How well do first-principles methods describe K3SbS4 (Cmc21)?

### Highest zone-center phonon (calculated without LO-TO splitting)
| source | value | notes |
|---|---|---|
| experiment | 390 cm⁻¹ | powder, Raman |
| r2SCAN0 | 397 cm⁻¹ | calculated |
| DFT (PBEsol) | 369 cm⁻¹ | calculated |
| DFT-LDA | 370 cm⁻¹ | calculated |
| vdW-DF-cx | 360 cm⁻¹ | calculated |
| DFT (PBE) | 362 cm⁻¹ | calculated |
| vdW-DF2 | 329 cm⁻¹ | calculated |
| HSE06 hybrid DFT | 389 cm⁻¹ | calculated |
| optB88-vdW | 352 cm⁻¹ | calculated |
| r2SCAN meta-GGA | 378 cm⁻¹ | calculated |
| PBE0 | 391 cm⁻¹ | calculated |
| PBE+D3 | 365 cm⁻¹ | calculated |
| r2SCAN+D3 | 379 cm⁻¹ | calculated |
| r2SCANh | 386 cm⁻¹ | calculated |
| SCAN | 373 cm⁻¹ | calculated |

### Volume
| source | value | notes |
|---|---|---|
| experiment | 29.12 Å³/atom | diffraction |
| r2SCAN meta-GGA | 29.45 Å³/atom | calculated |
| DFT (PBE) | 30.77 Å³/atom | calculated |
| BLYP | 32.92 Å³/atom | calculated |
| vdW-DF2 | 30.76 Å³/atom | calculated |
| vdW-DF3-opt2 | 28.16 Å³/atom | calculated |
| r2SCAN+rVV10 | 28.38 Å³/atom | calculated |
| HSE06 hybrid DFT | 30.23 Å³/atom | calculated |
| r2SCAN0 | 29.3 Å³/atom | calculated |
| r2SCAN+D3 | 28.32 Å³/atom | calculated |
| DFT-LDA | 26.42 Å³/atom | calculated |
| PBE0 | 30.14 Å³/atom | calculated |
| revPBE | 33.21 Å³/atom | calculated |
| MS2 | 29.44 Å³/atom | calculated |
| DFT (PBEsol) | 28.51 Å³/atom | calculated |